When Ba3CrAsSb2 [Cmce] is calculated with PBE, the lattice constant a is 20.93 angstrom, the b-axis length is 7.188 angstrom and the cell length c is 13.76 angstrom.

When Ca5Cu4Ni [P21/m] is calculated with PBE, the lattice constant a is 5.830 angstrom, the b-axis length is 4.149 angstrom, the cell length c is 19.55 angstrom and the β (conventional cell) is 94.60 deg.

We ran PBEsol on Mo2TiN3 [P-3m1] (at 1.5 GPa) and found that its lattice constant a is 2.950 angstrom, its cell length c is 7.656 angstrom, its mass density is 8.107 g/cm^3 and its nearest-neighbor distance averaged over all atoms is 2.107 angstrom.

When C2GeSi2Sn [Cm] (uniaxially strained by +1.5% along [010]) is calculated with r2SCAN, the lattice constant a is 11.43 angstrom, the b-axis length is 3.533 angstrom, the cell length c is 5.007 angstrom, the mass density is 4.900 g/cm^3, the nearest-neighbor distance averaged over all atoms is 2.024 angstrom and the shortest Ge nearest-neighbour distance is 2.306 angstrom.

When CHfNTi [Cm] (uniaxially strained by -0.75% along [010]) is calculated with PBEsol, the lattice constant a is 13.69 angstrom, the b-axis length is 3.092 angstrom, the cell length c is 6.237 angstrom, the mass density is 9.784 g/cm^3, the nearest-neighbor distance averaged over all atoms is 2.164 angstrom and the shortest Ti nearest-neighbour distance is 2.121 angstrom.

We ran PBEsol on F3P3Pb2Ti2 [Pmmm] (-4.5% (001) biaxial strain) and found that its lattice constant a is 3.747 angstrom, its b-axis length is 4.729 angstrom, its cell length c is 9.224 angstrom, its mass density is 6.706 g/cm^3, its nearest-neighbor distance averaged over all atoms is 2.292 angstrom and its shortest Pb nearest-neighbour distance is 2.866 angstrom.

Experimentally, CoSiV (Pnma) has a = 5.954, b = 3.596, c = 6.856 Å (293 K, diffraction, on the paper's own axes). We ran PBE on CoSiV [Pnma] and found that its lattice constant a is 5.961 angstrom, its b-axis length is 3.551 angstrom and its cell length c is 6.828 angstrom.

We ran r2SCAN on Cs2Pb2BrCl5 [I4/mmm] and found that its lattice constant a is 8.014 angstrom, its cell length c is 11.62 angstrom, its mass density is 4.173 g/cm^3 and its nearest-neighbor distance averaged over all atoms is 3.083 angstrom.

We ran PBEsol on Ag7Cd [Cmmm] (-2% (010) biaxial strain) and found that its lattice constant a is 5.631 angstrom, its b-axis length is 8.417 angstrom, its cell length c is 5.650 angstrom, its mass density is 10.76 g/cm^3, its nearest-neighbor distance averaged over all atoms is 2.810 angstrom and its shortest Ag nearest-neighbour distance is 2.805 angstrom.

Experiment gives Sr2CrReO6 (Fm-3m) a = 7.815 Å (powder, X-ray diffraction). We ran PBE on Sr2CrReO6 [Fm-3m] (remark: doubtful) and found that its lattice constant a is 7.870 angstrom, its mass density is 6.941 g/cm^3, its nearest-neighbor distance averaged over all atoms is 2.128 angstrom, its shortest Sr nearest-neighbour distance is 2.783 angstrom and its longest Sr–neighbour distance in the first coordination sphere is 2.783 angstrom.

When ordered Hf0.5Zr0.5O2 [Pc] (+2.25% (010) biaxial strain) is calculated with PBE, the lattice constant a is 5.190 angstrom, the b-axis length is 5.216 angstrom, the cell length c is 5.220 angstrom, the mass density is 7.844 g/cm^3, the nearest-neighbor distance averaged over all atoms is 2.095 angstrom and the shortest Zr nearest-neighbour distance is 2.076 angstrom.

When Li4VO4 [Cmcm] is calculated with PBE+U, the lattice constant a is 8.027 angstrom, the b-axis length is 7.271 angstrom and the cell length c is 6.222 angstrom.